Calculated properties

When RbCu2TaSe4 (Ama2) is calculated with PBE, the volume per atom is 28.1 Å³ per atom. Experiment gives it a volume of 26.66 Å³/atom (diffraction).